{"compound": "rhombohedral Al4Ga3P6As", "space_group": "R3m, #160", "system": "+1.2% biaxial strain in the (0001) plane", "method": "DFT (PBEsol)", "volume [Å3/atom]": 21}
{"compound": "tetragonal Ta5Hf2", "space_group": "I4/mmm, #139", "method": "r2SCAN+rVV10", "average DOS within approximately ±0.2 eV of the Fermi level [states/eV per atom]": 1.410}
{"compound": "tetragonal Al2AgS4", "space_group": "P-42m, #111", "system": "+0.5% biaxial strain in the (001) plane", "method": "r2SCAN+D3(BJ)-ATM", "volume [Å3/atom]": 22}
{"compound": "trigonal Re2V2STe7", "space_group": "P3m1, #156", "method": "DFT-LDA", "total magnetic moment per atom [μ_B/atom]": 0.1}
{"compound": "trigonal Ge3Cl2Br4", "space_group": "P-3m1, #164", "system": "+3.6% biaxial strain in the (0001) plane", "method": "r2SCAN+rVV10", "length of lattice vector a [angstrom]": 4.095, "length of lattice vector c [angstrom]": 17.82, "crystal density [g/cm³]": 3.904, "nearest-neighbor distance averaged over all atoms [angstrom]": 2.780, "minimum first-shell coordination distance d_min of Ge [angstrom]": 2.713, "longest Ge–X distance (X = first-shell neighbor) [angstrom]": 2.837}
{"compound": "2H-CuAlO2", "space_group": "P63/mmc", "system": "+6.75% shear strain between [1-100] and [0001]", "method": "PBEsol+D3(BJ)", "E(ε) − E(0) [meV atom⁻¹]": 4.764, "shear stress [GPa]": 2.312}
{"compound": "Na3SbCo2O6", "space_group": "C2/m", "system": "spins up-up-down", "method": "DFT (PBEsol)", "calculated band-gap energy [eV]": 0.0}
{"compound": "orthorhombic Cd4AuAgZr2", "space_group": "Amm2, #38", "method": "DFT (PBEsol)", "volume [Å3/atom]": 20}
{"compound": "rhombohedral WSc6O12", "space_group": "R-3, #148", "system": "+1.2% biaxial strain in the (0001) plane", "method": "r2SCAN meta-GGA", "remark": "doubtful", "orientationally averaged effective hole mass (harmonic average) [mₑ]": 1.092}
{"compound": "triclinic C4H5N3O5", "space_group": "P-1, #2", "system": "at 3 GPa", "method": "r2SCAN+D3(BJ)", "volume [Å3/atom]": 8, "experimental value": "C4H5N3O5 (P-1) at ambient pressure: volume 9.84 Å³/atom (170 K, diffraction)"}
{"compound": "CuTaF6", "space_group": "C2/m", "method": "rev-vdW-DF2", "CBM effective mass [mₑ]": 3.35}
{"compound": "monoclinic SnPbTe2", "space_group": "C2/m, #12", "method": "WC", "calculated band-gap energy [eV]": 0.4}